{"compound": "TaCu", "space_group": "P4/mmm", "method": "PBE+rVV10L", "bulk modulus [GPa]": 182}
{"compound": "zinc-blende CdO", "method": "revPBE", "bulk modulus [GPa]": 85, "experiment": "CdO (Fm-3m): bulk modulus = 140 GPa"}
{"compound": "rutile TiO2", "space_group": "P42/mnm", "method": "PBE", "bulk modulus [GPa]": 209, "experiment": "bulk modulus = 216 GPa (rutile, isothermal)"}
{"compound": "Fe3CoNi3", "space_group": "Cm, #8", "method": "EAM (force field)", "bulk modulus [GPa]": 146}
{"compound": "TiSiO4", "space_group": "P-42_1m, #113", "method": "r2SCAN+D3(BJ)-ATM", "bulk modulus [GPa]": 270}
{"compound": "CsTlBr3", "space_group": "Pm-3m, #221", "method": "PBE", "bulk modulus [GPa]": 18}
{"compound": "TaNbC2", "space_group": "P4/mmm, #123", "method": "r2SCAN", "bulk modulus [GPa]": 326}
{"compound": "TaNb3N4", "space_group": "Pmm2, #25", "method": "PET-MAD-S 1.6 (machine-learned potential)", "bulk modulus [GPa]": 239}
{"compound": "Mn2FePtNi4", "space_group": "Pmm2, #25", "method": "PET-OMat-S (machine-learned potential)", "bulk modulus [GPa]": 132}
{"compound": "YNbC2", "space_group": "R-3m, #166", "method": "MACE-MPA-0 (machine-learned potential)", "bulk modulus [GPa]": 206}
{"compound": "Fe5Co2", "space_group": "Fmmm, #69", "method": "MACE-MPA-0 (machine-learned potential)", "bulk modulus [GPa]": 218}
{"compound": "In2Al2PAs3", "space_group": "Pmm2, #25", "method": "MACE-MPA-0+D3(BJ) (machine-learned potential)", "bulk modulus [GPa]": 74}
{"compound": "Ta4WTi2C7", "space_group": "Cm, #8", "method": "PET-OMAD-S (machine-learned potential)", "bulk modulus [GPa]": 289}
{"compound": "Hf4ZrC4P", "space_group": "R3m, #160", "method": "MACE-MPA-0 (machine-learned potential)", "bulk modulus [GPa]": 235}
{"compound": "W2VSi6", "space_group": "Fmmm", "method": "SevenNet-0 (machine-learned potential)", "bulk modulus [GPa]": 219}
{"compound": "Sc4C3", "space_group": "R-3m", "method": "LDA", "bulk modulus [GPa]": 130, "experiment": "Sc4C3 (I-43d): bulk modulus = 157 GPa"}
{"compound": "GaScInN3", "space_group": "P3m1", "method": "SevenNet-l3i5 (machine-learned potential)", "bulk modulus [GPa]": 185}
{"compound": "TaNb7C8", "space_group": "P2/m", "method": "MACE-MPA-0 (machine-learned potential)", "bulk modulus [GPa]": 341}
{"compound": "Ge5C3", "space_group": "P-43m", "system": "on the lattice of Si5C3", "method": "PET-OMat-S (machine-learned potential)", "bulk modulus [GPa]": 228}
{"compound": "NiCu5Al2", "space_group": "R-3m, #166", "method": "PET-OMat-S (machine-learned potential)", "bulk modulus [GPa]": 141}
{"compound": "Ti3MoSi4", "space_group": "Pmmm, #47", "method": "PET-OMat-S (machine-learned potential)", "bulk modulus [GPa]": 143}
{"compound": "W3MoO12", "space_group": "Cm", "method": "CHGNet 0.3.0 (machine-learned potential)", "bulk modulus [GPa]": 143}
{"compound": "ScAs", "space_group": "Fm-3m, #225", "system": "lattice fixed to that of YAs", "method": "PBE", "bulk modulus [GPa]": 38}
{"compound": "AgSbS2", "space_group": "R-3", "method": "PET-MAD-S 1.6 (machine-learned potential)", "bulk modulus [GPa]": 28}